Simulation summary

Q: What does DFT-HSE06 give for the zinc rhodium fluoride ZnRhF<sub>6</sub> (R-3, rhombohedral) (biaxially strained by +0.8% in the (0001) plane)?
A: The calculated E<sub>gap</sub> is 2.2 eV.

Task: estimate the DFT (LDA) result for Ca2SeF2 (I4/mmm).
Answer: Debye temperature from elastic constants 385.7 K

Q: What does DFT-r2SCAN give for intermetallic AuSn<sub>2</sub>In (P4/mmm, tetragonal)?
A: The ρ<sub>calc</sub> is 9.518 g/cm³, the mean nearest-neighbour (NN) spacing is 3.198 Å, the unit cell dimension a is 4.701 Å, the unit cell dimension c is 4.335 Å and the mean distance d<sub>avg</sub> of the 12 nearest atoms from the Sn site is 3.240 Å.

Q: What does optB88-vdW+U give for AlBiCu<sub>2</sub>OSe<sub>3</sub> (P1, triclinic)?
A: The cell volume per atom is 21 Å³/atom.

Q: What does vdW-DF3-opt2 give for defect chalcopyrite In<sub>2</sub>CdTe<sub>4</sub> (P = 2 GPa)?
A: The calculated E<sub>gap</sub> is 0.7 eV.
Experimentally, In2CdTe4 (I-4) at ambient pressure has a band gap of 1.27 eV (optical absorption).

Task: estimate the DFT-r2SCAN result for BaZrPb2O6 (P4mm) (remark: without LO-TO splitting).
Answer: highest phonon wavenumber at q = 0 (without LO–TO splitting) 691 cm^-1

Q: What does r2SCAN+D3(BJ)-ATM give for the titanium indium nitride Ti<sub>2</sub>In<sub>2</sub>N (R-3m, rhombohedral)?
A: The formation energy is -1.0 eV atom⁻¹.

Q: What does DFT-r2SCAN give for ordered Si<sub>0.5</sub>Ge<sub>0.5</sub>O<sub>2</sub> (Pnc2, orthorhombic)?
A: The maximum zone-centre vibrational frequency of the computational cell is 877.8 cm^-1 and the mixing energy relative to GeO<sub>2</sub> and SiO<sub>2</sub> in the Pbcn structure is 20.41 meV atom⁻¹.